compound; symmetry; method; average volume per atom [Å3/atom]; measured
ZrWTi2C4; R-3m; PET-OMat-S (machine-learned potential); 11; -
TiNbC2; R-3m; GGA-PBE; 11; -
SrCaAsBr; P4/mmm; GGA-PBE; 30; -
4H-CdI2; P63mc; r2SCAN+D3(BJ); 36; CdI2 (P3m1): volume 35.45 Å³/atom (diffraction)
beta-quartz GeO2; -; GGA-PBE; 17; GeO2 (P42/mnm): volume 9.23 Å³/atom (diffraction)
Ge3Sn; C2/m; PET-OMat-S (machine-learned potential); 27; -
Ca2CrWO8; I-4m2; RPBE; 15; -
ZrSiO4; C2; GGA-PBEsol; 16; ZrSiO4 (I41/amd): volume 10.99 Å³/atom (diffraction)
SnSi2; Cm; PET-OMAD-S (machine-learned potential); 24; -
YScTa2O8; P2; GGA-PBE; 12; -
Al3InGa2Te4S4; Pm; PET-OMat-S (machine-learned potential); 26; -
alpha-LiGaO2; -; GGA-PBEsol; 9; LiGaO2 (Pna21): volume 10.75 Å³/atom (diffraction)
K2Te; Fm-3m; SCAN; 45; volume 45.15 Å³/atom (diffraction)
Ca6SiCO2; Fm-3m; GGA-PBE; 20; -
TiNiGe; Pnma; GGA-PBE; 14; -
K4AgAuSb2; C2/m; GGA-PBEsol; 33; -
SrPbNiWO6; F-43m; SCAN; 12; -
cubic BaF2; -; PET-MAD-S 1.6+D3(BJ) (machine-learned potential); 20; volume 19.86 Å³/atom (diffraction)
2H-VS2; -; PBE+D3(BJ); 17; -
ordered Sn0.25Si0.25Ge0.5; Cm; LDA; 24; -
ordered Sn0.5Si0.375Ge0.125; Cm; PET-OMat-S (machine-learned potential); 28; -
zabuyelite (Li2CO3); C2/c; GGA-PBEsol; 10; volume 9.74 Å³/atom (diffraction)
Sc2GaN3; Immm; SevenNet-0 (machine-learned potential); 11; -
TiMoSi2; Pmn21; GGA-PBE; 15; -